Crystal & Space group & Functional & Formation energy from the elements [eV per atom] & observed \\
\hline
triclinic Sr3Y8CuF32 & P1, No. 1 & r2SCAN0 & -4.33 & - \\
Mo3GaSi5 & Fdd2 & r²SCAN & -0.36 & - \\
triclinic Nb31VGe15B & P1, No. 1 & r²SCAN & -0.50 & - \\
tetragonal Ba3Si4S & I4/mcm, No. 140 & r²SCAN & -0.98 & - \\
tetragonal Rh2In3Sb & I-4m2, No. 119 & r²SCAN & -0.42 & - \\
tetragonal Sc20O19 & I4/m, No. 87 & r2SCAN+rVV10 & -3.12 & - \\
Ca3Dy2Ge3O12 garnet & - & r²SCAN & -2.92 & - \\
tetragonal TiTa2Nb2Ni14Te & I4mm, No. 107 & r²SCAN & -0.26 & - \\
trigonal KCdZn2(BO3)2F & P-31c, No. 163 & r²SCAN & -2.20 & - \\
Co2MnSn & Fm-3m & r²SCAN & -0.13 & formation enthalpy = -62.41 kJ/mol (powder, 298 K, high-temperature direct synthesis calorimetry) \\
orthorhombic Rh2(TeO3)3 & Pnma, No. 62 & r²SCAN & -0.95 & - \\
trigonal aluminum telluride & P31, No. 144 & HSE06 & -0.57 & Al2Te3 (phase not stated): formation enthalpy = -0.676 eV/atom (298 K, combustion microbomb calorimetry) \\